Computed values

DFT (PBE) predicts that tetragonal HfTiCN in P4/mmm (+0.5% (001) biaxial strain) has a density of states within about 0.2 eV of the Fermi level of 0.294 states/eV per atom, a mean Fermi velocity of 6.676 10⁵ m/s, an energy relative to the unstrained cell of 1.038 meV/atom and a mean in-plane stress, positive in tension of 3.121 GPa.
r2SCAN meta-GGA gives stannite-type CoCu$_2$SiS$_4$ (+0.8% (001) biaxial strain) a magnetic moment of 0.00 μB per atom.
rev-vdW-DF2 gives SnO in P4/nmm (on the lattice of PbO) a bulk modulus of 17 GPa. Experiment gives unstrained SnO (P4/nmm) a bulk modulus of 35 GPa.
SevenNet-0 (machine-learned potential) predicts that tetragonal Zn$_2$SnMgO$_4$ in P$\bar{4}$2m has an elastic constant C11 of 121.7 GPa, an elastic constant C12 of 90.76 GPa, an elastic constant C13 of 89.02 GPa, an elastic constant C33 of 116.7 GPa and an elastic constant C44 of -9.98 GPa.
vdW-DF-cx gives monoclinic PbAg$_4$SrO$_4$ in C2 (remark: doubtful: it includes the strain energy of another functional's geometry) a formation energy of -0.91 eV per atom.
DFT (PBEsol) predicts that hexagonal Co$_6$ZrGe$_3$Si$_3$ in P$\bar{6}$m2 (+0.8% (0001) biaxial strain) (remark: doubtful: the average over energy may be far from the value at the Fermi level itself, and can even change the other way) has a density of states within about 0.4 eV of the Fermi level of 0.691 states/eV per atom.
DFT (PBEsol) gives tetragonal ScLaGe in I4/mmm a volume of 24.8 Å³ per atom.
r2SCAN meta-GGA gives 33R-carborundum in R3m (-1.6% [0001] uniaxial strain) a hole mass (harmonic mean over directions) of 0.502 m_e, an energy relative to the unstrained cell of 4.777 meV/atom and a uniaxial stress, positive in tension of -9.331 GPa. As measured, unstrained SiC (4H, P63mc) has a hole mass of 1 m_e (density-of-states).
PET-OMat-S (machine-learned potential) predicts that FePt2Ni in P2/m has a lowest optical phonon at the zone centre (negative if imaginary) of 69.39 cm⁻¹.
DFT (PBEsol) predicts that monoclinic Cr$_3$Nb$_2$Ti$_3$N$_8$ in Pm has a formation energy of -1.20 eV per atom.
r2SCAN meta-GGA gives cubic PbGe in F$\bar{4}$3m a density of states within about 0.2 eV of the Fermi level of 0.135 states/eV per atom.
HSE06@PBE predicts that WZ indium monophosphide (under an applied pressure of 1 GPa) has a computed smallest direct gap of 1.240 eV. When InP (P63mc) is measured, the band gap is 1.42 eV (nanostructure, 300 K, photoluminescence).